GaAlSb2 in C2/m, No. 12; r2SCAN; volume per atom: 29.6 Å³/atom
beta-HgS in F-43m; SCAN; volume per atom: 25.8 Å³/atom [experiment: volume 25.05 Å³/atom (diffraction)]
LiHgBiF6 in P3, No. 143; PBEsol; volume per atom: 12.2 Å³/atom
PdIrGe in P4/nmm, No. 129; LDA; volume per atom: 15.1 Å³/atom
Rb5AuO2Te in P4/mmm, No. 123; r2SCAN; volume per atom: 33.9 Å³/atom
V5Al in Cmmm, at 20 GPa; rMS-RPBEl; volume per atom: 12.5 Å³/atom
PdSe2Br6 in P-1, at 4 GPa; LDA; volume per atom: 23.7 Å³/atom
BaPb3O4 in I4mm; r2SCAN (remark: doubtful: it relaxed to a cell whose proportions differ from the given one's by over 8%); volume per atom: 21.4 Å³/atom
rhombohedral perovskite BiAlO3; rSCAN; volume per atom: 11.0 Å³/atom
titanium(IV) oxide in R3m, No. 160; HSE06+D3(BJ); volume per atom: 10.8 Å³/atom [experiment: TiO2 (P42/mnm): volume 10.39 Å³/atom (diffraction)]
cubic TiS2 in Fd-3m, -1.5% biaxial strain in the (110) plane; OFR2; volume per atom: 18.7 Å³/atom [experiment: unstrained TiS2 (C2/m): volume 39.12 Å³/atom (diffraction)]
RbTlI2O6 in Pm, No. 6; r2SCAN; volume per atom: 18.6 Å³/atom
Cd2STe in R-3m; PET-OMAD-S (machine-learned potential); volume per atom: 23.2 Å³/atom
CaCd2ZnSe4 in R3m, No. 160; SCAN+rVV10; volume per atom: 28.3 Å³/atom
Si2CGe in Fmm2, No. 42; HSE12s; volume per atom: 16.2 Å³/atom
VRh in Pm-3m, No. 221; PBEsol; volume per atom: 13.5 Å³/atom [experiment: VRh (P4/mmm): volume 13.58 Å³/atom (diffraction)]